Simulation summary

At the rVV10 level, a Ta dopant on a Mo site (Ta_Mo) (next to 6 S) in Mo3CrS4Se4 (space group P3m1) (1 in 9) shows an energy of substitution of -0.73 eV.
At the DFT-PBE level, a Cl dopant on a C site (Cl_C) in HfTaC2 (space group R-3m) (1 in 14) shows an energy of substitution of 2.26 eV.
According to DFT-PBEsol, ordered Na0.5Li0.5MgF3 (space group Amm2) has a heat of formation of -3.24 eV/atom.
According to DFT-PBE, ordered LiTa0.5Nb0.5O3 (space group R3) has a volume of 11.5 Å3/atom.
According to DFT-PBEsol, a Sn dopant on an Al site (Sn_Al) in AlN (1 in 24) (remark: doubtful: it includes the strain energy of another functional's geometry) has an energy of substitution of 5.64 eV.
According to DFT-PBEsol, the (11-20) surface of InBPAs (space group P3m1) (3.7 Å film) has an EA of 4.38 eV.
According to PET-OMat-S (machine-learned potential), CuZnAl4 (space group I422) has a volume of 15.6 Å3/atom.
At the SevenNet-0+D3(BJ) (machine-learned potential) level, ordered In0.75Ga0.25Te0.25Se0.75 (space group Cm) shows a heat of formation of -0.46 eV/atom.
According to DFT-PBEsol, Y2CoAgBi2 (space group R3m) has an a-axis lattice constant of 4.643 Å and a c of 22.69 Å.
According to DFT-PBEsol, a (010) slab of Al2InGa3Sb6 (space group Cm) (6.6 Å film) has a surface formation energy of 0.60 J/m2.
At the DFT-PBE level, NiAs-type NiS shows an electronic density of states near the Fermi level (within about 0.2 eV) of 0.665 states/eV per atom and a mean Fermi speed of 3.321 10⁵ m/s.
According to DFT (r2SCAN), a slab cut parallel to the (100) plane of ordered In0.5Ga0.5As (about 12 Å thick ({11-20} on the underlying hexagonal axes), with Sb for the outermost As) has an IP of 5.10 eV.
According to DFT (LDA), Sn2CuO3 (space group P4/nmm) has a volume of 15.8 Å3/atom.
At the DFT (r2SCAN) level, L12 Pd3Pb shows a volume of 16.9 Å3/atom. In the lab, it shows a volume of 16.16 Å³/atom (diffraction).
According to DFT-PBEsol, a (110) slab of IrPd (space group P4/mmm) (3.9 Å film) (remark: doubtful: it includes the strain energy of another functional's geometry) has a surface formation energy of 2.45 J/m2.
According to DFT-PBE, an Y dopant on a Hf site (Y_Hf) in rock-salt HfC (space group Fm-3m) (1 in 16) has an electronic density of states near the Fermi level (within about 0.4 eV) of 0.150 states/eV per atom.
According to hybrid DFT (HSE06), a slab cut parallel to the (110) plane of SrTe (about 9 Å thick) has an EA of 2.25 eV.
At the hybrid DFT (HSE06) level, a (100) slab of BaTe3 (space group P-42_1m) (7.9 Å film) shows a theoretical energy gap of 1.73 eV.
At the r²SCAN+D3(BJ) level, BiTeCl (space group P6_3mc) shows a theoretical lowest direct bandgap of 1.497 eV. As measured, it has a band gap of 0.77 eV (an absorption edge that doping may raise slightly, at 5 K, by infrared transmission, on thin flakes).
According to MACE-MPA-0 (machine-learned potential), a (11-20) slab of α-LiAlO2 (5.7 Å film) has a surface formation energy of 1.82 J/m2.
According to DFT-PBE, a (001) slab of LiNiO2 (space group I4_1/amd) (4.2 Å film) has a vacuum work function of 5.36 eV.
According to HSE06@PBE, a sheet of WMoTe4 (space group C2/m) (2 layers) (remark: doubtful: the step to a band edge, which was taken from another method's bands, may not hold here) has a theoretical lowest direct bandgap of 1.490 eV.
According to DFT-PBEsol, Cu substituting for Zn in Mg2ZnO3 (space group P-3m1) (1 in 6) has a total spin moment per cell of 1 μ_B and a largest atomic spin magnetic moment of 0.590 μ_B.
According to DFT-PBEsol, a (010) slab of Nb2O5 (space group Pmmn) (12.9 Å film) has a surface formation energy of 0.71 J/m2.